Computed values

When Mn₂Ge in P6₃/mmc, #194 (biaxially strained by -1% in the (0001) plane) is calculated with HSE (remark: doubtful), the lowest optical phonon at the zone centre (negative if imaginary) is 79.90 cm⁻¹.
We ran GGA-PBEsol on W₄Ag in I4/m, #87 and found that its formation energy is 0.46 eV per atom.
We ran SevenNet-l3i5 (machine-learned potential) on Ni₆AgSb in P6̄m2, #187 and found that its bulk modulus is 178 GPa.
When antimony trifluoride (SbF₃) in Ama2, #40 (under 0.5 GPa) is calculated with HSE06+D3 (remark: doubtful: two programs disagree under rVV10), the lattice constant c is 4.942 Å. As measured, SbF3 (Ama2) has a = 7.26, b = 7.46, c = 4.95 Å (single crystal, single-crystal diffraction, on the paper's own axes).
When Sc2ZrTiAu8 in I4/mmm is calculated with HSEsol, the calculated band gap is 0.00 eV.
We ran optB88-vdW on ZrIrGe in P-6m2 and found that its density of states within about 0.2 eV of the Fermi level is 0.692 states/eV per atom and its mean Fermi velocity is 4.132 10⁵ m/s.
When LaScPt₂Zn in I4̄m2, #119 ((001)-plane biaxial strain: +3%, cell clamped out of plane) is calculated with GGA-PBEsol, the density of states within about 0.2 eV of the Fermi level is 0.749 states/eV per atom, the energy relative to the unstrained cell is 24.34 meV/atom and the mean in-plane stress, positive in tension is 5.987 GPa.
We ran r²SCAN on ScInS₂ in P6₃/mmc, #194 (biaxially strained by -1.5% in the (0001) plane) (remark: without LO-TO splitting) and found that its highest zone-center phonon is 379 cm⁻¹.
We ran LDA on BaPbTi₂O₆ in P4mm, #99 and found that its calculated band gap is 1.78 eV.
We ran r2SCAN+rVV10 on CdRu₂Al₃ in P4/mmm, #123 and found that its density of states within about 0.2 eV of the Fermi level is 0.240 states/eV per atom.
We ran PBEsol+D3(BJ) on BaCd2 in Fd-3m (on the lattice of BaIn2) and found that its density of states within about 0.2 eV of the Fermi level is 0.962 states/eV per atom.
When Ti₆Co₄CuAg in I4/mmm, #139 is calculated with LDA, the calculated band gap is 0.00 eV.